Formula, Space group, Method, Remark, Result, lab value
NaBrO3, No. 198, vdW-DF-cx, -, lattice constant a 6.722 Å, a = 6.703 Å (cubic)
AsSeI, P21/c, revPBE, it relaxed far from the starting structure, lattice constant a 12.792 Å; lattice constant b 5.052 Å; lattice constant c 17.529 Å; cell angle β 139.34 degrees, -
HgCl, I4/mmm, vdW-DF3-opt2, -, lattice constant a 4.460 Å; lattice constant c 11.015 Å, "a = 4.459, c = 11 Å (tetragonal)"
Bi4Pb7Se13, No. 12, optB86b-vdW, -, lattice constant a 14.149 Å; lattice constant b 4.242 Å; lattice constant c 23.667 Å; cell angle β 96.79 degrees, "a = 13.991, b = 4.262, c = 23.432 Å (300 K, on the paper's own axes)"
LiV3O8, P21/m, vdW-DF2, -, lattice constant a 6.801 Å; lattice constant b 3.607 Å; lattice constant c 12.072 Å; cell angle β 104.42 degrees, -
calcite-type FeBO3, R-3c, HSE06, -, lattice constant a 4.619 Å; lattice constant c 14.533 Å, "a = 4.626, c = 14.496 Å (calcite structure)"
CsCl-type AgSc, -, r2SCAN+D3, -, lattice constant a 3.391 Å, a = 3.412 Å (experimental lattice constant quoted from earlier work)
B2 RuGa, Pm-3m, rev-vdW-DF2, -, lattice constant a 3.014 Å, a = 3.01 Å (CsCl type)
K4GeP4S12, No. 15, MS2, -, lattice constant a 12.438 Å; lattice constant b 7.982 Å; lattice constant c 23.409 Å; cell angle β 100.83 degrees, -
cyclohexasulfur (S), -, LDA, -, lattice constant a 10.215 Å; lattice constant c 4.036 Å, "a = 10.818, c = 4.28 Å (rhombohedral, S6 rings, 298 K, X-ray diffraction)"
zircon (ZrSiO4), -, revPBE+D3, -, lattice constant a 6.627 Å; lattice constant c 6.013 Å, "a = 6.612, c = 5.983 Å (diffraction)"
Dy2S3, No. 62, vdW-DF-cx, -, lattice constant a 7.206 Å; lattice constant b 3.849 Å; lattice constant c 15.012 Å, "a = 7.284, b = 3.881, c = 15.143 Å (diffraction, on the paper's own axes)"
rutile-type OsO2, -, revPBE, -, lattice constant a 4.533 Å; lattice constant c 3.214 Å, "a = 4.5, c = 3.184 Å (rutile, Guinier X-ray diffraction)"
CrB-type ScSi, Cmcm, vdW-DF3-opt2, -, lattice constant a 3.967 Å; lattice constant b 9.852 Å; lattice constant c 3.652 Å, "a = 3.988, b = 9.882, c = 3.659 Å (powder, experimental cell quoted from ICSD 42946, on the paper's own axes)"
Cs2CO3, No. 14, PBE, -, lattice constant a 6.257 Å; lattice constant b 10.579 Å; lattice constant c 8.254 Å; cell angle β 94.01 degrees, -
Nb3Se5Cl7, P21/m, vdW-DF-cx, -, lattice constant a 7.567 Å; lattice constant b 12.583 Å; lattice constant c 8.118 Å; cell angle β 107.52 degrees, -
cubic Dy2O3, -, optB86b-vdW, -, lattice constant a 10.607 Å, "a = 10.65 Å (D5_3 (bixbyite type), diffraction)"
SmScO3, Pnma, RPBE, -, lattice constant a 5.844 Å; lattice constant b 8.129 Å; lattice constant c 5.590 Å, "a = 5.759, b = 7.963, c = 5.528 Å (orthorhombic perovskite, Pnma setting, powder X-ray diffraction, on the paper's own axes)"
B2 ZrRu, Pm-3m, vdW-DF3-opt2, -, lattice constant a 3.249 Å, a = 3.253 Å (diffraction)
Nb2Cs3AsSe11, No. 9, rev-vdW-DF2, -, lattice constant a 15.214 Å; lattice constant b 13.792 Å; lattice constant c 10.188 Å; cell angle β 97.89 degrees, -
orthorhombic Ni4B3, -, vdW-DF-cx, -, lattice constant a 11.866 Å; lattice constant b 2.989 Å; lattice constant c 6.525 Å, "a = 11.954, b = 2.982, c = 6.568 Å (diffraction, on the paper's own axes)"
RbBO2, No. 167, r2SCAN+D3, -, lattice constant a 13.160 Å; lattice constant c 7.568 Å, "a = 13.157, c = 7.743 Å (293 K, diffraction)"
cubic spinel In2CdO4, -, optB86b-vdW, -, lattice constant a 9.241 Å, a = 9.167 Å (spinel)
Bi2Cs3Br9 perovskite, -, HSE06, -, lattice constant a 8.138 Å; lattice constant c 10.035 Å, "a = 7.967, c = 9.842 Å (layered vacancy-ordered perovskite, 300 K, powder XRD)"
NaAsS2, No. 14, PBE, -, lattice constant a 5.982 Å; lattice constant b 11.737 Å; lattice constant c 5.643 Å; cell angle β 88.99 degrees, -
Cu2La, No. 191, HSE06, -, lattice constant a 4.367 Å; lattice constant c 3.854 Å, "a = 4.345, c = 3.819 Å (diffraction)"
GaDy4SbS9, No. 41, r2SCAN+D3, -, lattice constant a 13.419 Å; lattice constant b 13.753 Å; lattice constant c 13.973 Å, "a = 13.476, b = 13.81, c = 14.011 Å (293 K, diffraction, on the paper's own axes)"
Co2Si, No. 62, r²SCAN, -, lattice constant a 4.859 Å; lattice constant b 3.707 Å; lattice constant c 6.968 Å, "a = 4.918, b = 3.738, c = 7.109 Å (diffraction, on the paper's own axes)"
Sn3HgCs2S8, No. 19, SCAN, -, lattice constant a 7.739 Å; lattice constant b 12.602 Å; lattice constant c 18.094 Å, "a = 7.667, b = 12.341, c = 17.901 Å (293 K, diffraction, on the paper's own axes)"
RbTbSe2, R-3m, vdW-DF3-opt2, -, lattice constant a 4.203 Å; lattice constant c 23.633 Å, "a = 4.22, c = 23.631 Å (153 K, X-ray diffraction)"
ZnBa3Sb2O9, No. 194, BLYP, -, lattice constant a 6.006 Å; lattice constant c 14.871 Å, "a = 5.854, c = 14.45 Å (diffraction)"
CdBi2S4, No. 12, optB86b-vdW, -, lattice constant a 13.119 Å; lattice constant b 3.996 Å; lattice constant c 14.598 Å; cell angle β 116.51 degrees, "a = 13.12, b = 3.986, c = 14.623 Å (single crystal, 296.2 K, single-crystal X-ray diffraction, on the paper's own axes)"